1. ZnIn2S4 (P2/m): DFT-HSE06 calculated band-gap energy 2.77 eV; vs lab value: ZnIn2S4 (hexagonal, P63mc): band gap 2.5 eV (powder, 300 K, UV-Vis diffuse reflectance)
2. HgCd3Ga4As4S4 (Pm): DFT-HSE06 calculated band-gap energy 1.40 eV
3. Na2Li2Ca8BiSb3O4 (Pmmm): DFT-HSE06 calculated band-gap energy 1.11 eV
4. MgZn5N4 (C2): DFT-HSE06 calculated band-gap energy 1.23 eV
5. Be2SiO4 (Pc): DFT-HSE06 calculated band-gap energy 7.98 eV; vs lab value: Be2SiO4 (R-3): band gap 8.5 eV (single crystal, 300 K, estimate from VUV reflection and luminescence excitation spectra)
6. CaSn4Te5 (Imm2): DFT-HSE06 calculated band-gap energy 0.55 eV
7. Dy2Ti2O7 (P21): DFT-r2SCAN (remark: 4f levels left out) calculated band-gap energy 3.53 eV
8. ZnGa4Se5 (P3m1): HSE06+D3 calculated band-gap energy 1.46 eV